tetragonal TlInTe2 (I4/mcm): theory against experiment

Lattice constant c
- calculated, r2SCAN meta-GGA: 7.281 Å
- calculated, HSE06 hybrid DFT: 7.255 Å
- calculated, PBE0: 7.276 Å
- calculated, LAK: 7.465 Å
- calculated, DFT (PBE): 7.313 Å
- calculated, r2SCAN0: 7.262 Å
- calculated, vdW-DF3-opt2: 7.224 Å
- calculated, DFT (PBEsol): 7.13 Å
- calculated, BLYP: 7.56 Å
- calculated, HSEsol: 7.163 Å
- calculated, r2SCANh: 7.276 Å
- calculated, B3LYP: 7.476 Å
- calculated, rVV10: 7.343 Å
- calculated, SCAN: 7.243 Å
- experiment: 7.181 Å (diffraction)
- experiment: 7.189 Å (tetragonal TlSe-type (B37), powder, X-ray diffraction)

Debye temperature
- calculated, rVV10: 139 K
- calculated, MACE-MPA-0 (machine-learned potential): 123.3 K
- calculated, HSEsol: 152 K
- calculated, rev-vdW-DF2: 145 K
- calculated, HSE06 hybrid DFT: 135 K
- calculated, vdW-DF2: 116 K
- calculated, DFT (PBE): 126.3 K
- calculated, DFT (PBEsol): 150.8 K
- calculated, r2SCAN meta-GGA: 139 K
- calculated, revTPSS: 154 K
- calculated, PET-OMat-S (machine-learned potential): 108.3 K
- calculated, SCAN: 141 K
- calculated, DFT-LDA: 158 K
- calculated, PBE0: 137 K
- experiment: 148 K (TlSe type)

Lattice thermal conductivity at 300 K
- calculated, Boltzmann equation in r2SCAN+rVV10: 0.54 W/(m K)
- calculated, DFT (PBEsol): 0.48 W/(m K)
- calculated, Boltzmann equation in PBEsol: 0.45 W/(m K)
- calculated, r2SCAN+rVV10: 0.53 W/(m K)
- experiment: 0.46 W/(m K) (thermal conductivity, 303 K, lattice part)
- experiment: 0.5 W/(m K) (thermal conductivity, TlSe type)

Lattice constant a
- calculated, DFT (PBE): 8.711 Å
- calculated, revPBE: 8.914 Å
- calculated, rev-vdW-DF2: 8.53 Å
- calculated, DFT (PBEsol): 8.404 Å
- calculated, r2SCAN+D4: 8.612 Å
- calculated, HSE06 hybrid DFT: 8.643 Å
- calculated, r2SCAN+D3: 8.561 Å
- calculated, PBE0: 8.643 Å
- calculated, r2SCAN meta-GGA: 8.658 Å
- calculated, HSEsol: 8.442 Å
- calculated, DFT-LDA: 8.287 Å
- calculated, r2SCAN+rVV10: 8.525 Å
- calculated, LAK: 8.979 Å
- calculated, RPBE: 9.006 Å
- experiment: 8.48 Å (tetragonal TlSe-type (B37), powder, X-ray diffraction)
- experiment: 8.494 Å
- experiment: 8.478 Å (diffraction)

Volume
- calculated, HSE06 hybrid DFT: 34.01 Å³/atom
- calculated, r2SCAN meta-GGA: 34.1 Å³/atom
- calculated, PET-OMAD-S (machine-learned potential): 31.54 Å³/atom
- calculated, revPBE: 36.85 Å³/atom
- calculated, vdW-DF3-opt2: 32.62 Å³/atom
- calculated, r2SCAN+D4: 33.74 Å³/atom
- calculated, SCAN: 33.54 Å³/atom
- calculated, DFT-LDA: 30.33 Å³/atom
- calculated, PBE0: 33.97 Å³/atom
- calculated, BLYP: 38.73 Å³/atom
- calculated, DFT (PBEsol): 31.48 Å³/atom
- calculated, RPBE: 37.85 Å³/atom
- calculated, DFT (PBE): 34.69 Å³/atom
- calculated, AM05: 32.34 Å³/atom
- experiment: 32.38 Å³/atom (diffraction)
- experiment: 32.28 Å³/atom (diffraction)

Melting point
- calculated, r2SCAN meta-GGA: 898.5 K
- experiment: 1045 K